Mo2OsB2 in P4/mbm by r²SCAN -> heat of formation -0.27 eV/atom
orthorhombic Ag1 I1 Te3 in Pmna, no. 53, $\mathrm{H_{i}}$ defect by the study of a defect (r²SCAN+rVV10, against HSE06's band edges) -> mid-gap defect formation energy in the most favourable chemical-potential limit 1.85 eV
CsSbF6 in R-3 by HSE -> calculated smallest valence-to-conduction band separation at the same k-point 8.00 eV, calculated band gap including spin-orbit coupling 7.79 eV
rhombohedral thorium nitride chloride in R$\bar{3}$m, no. 166 by r²SCAN+rVV10 -> mean atomic volume 22.0 Å³ per atom
(10$\bar{1}$1)-oriented hexagonal intermetallic Sr$_{2}$Ga$_{3}$Al surface in P$\bar{6}$m2, no. 187 by r²SCAN -> surface energy γ 1.00 J/m²
BaLa2O2F4 in I4/mmm by r²SCAN -> electronic part of the relative permittivity at the r²SCAN level 3.00
4H-SiC, doped with 10^20.2 cm⁻³ Al, grown at 2000 °C with anion share 1 by VASP (PBEsol) -> log₁₀ of the free-hole density n$_{h}$ in cm⁻³ 19.77, log₁₀(compensating charge density/cm⁻³) 16.11, supersaturation of the dopant -0.329 eV
cotunnite-type strontium chloride by r²SCAN+rVV10 -> mean atomic volume 25.3 Å³ per atom [observed: SrCl2 (Fm-3m): volume 28.23 Å³/atom (diffraction)]
trigonal lithium cerium phosphide Li$_{2}$CeP$_{2}$ in P$\bar{3}$m1, no. 164, face: (0 0 1) by r²SCAN -> proportion of the equilibrium crystal habit covered by {0001} faces 39 %
rhombohedral Ar1 N2 Th1 Tl2 in R$\bar{3}$m, no. 166 by r²SCAN+rVV10 -> total magnetic moment per atom 0.00 Bohr magnetons per atom
La2Cu2Ag in I4/mmm by GGA-PBE -> heat of formation -0.04 eV/atom
ZnTe containing 10^19.33 As atoms/cm³, grown at 1000 °C and anion richness 0.42 (0 = anion-poor, 1 = anion-rich) by our DFT code (r²SCAN) -> log₁₀ of the free-hole density n$_{h}$ in cm⁻³ 19.33, acceptor level E$_{A}$ 0.0447 eV, log₁₀(compensating charge density/cm⁻³) 13.28, supersaturation of the dopant -0.533 eV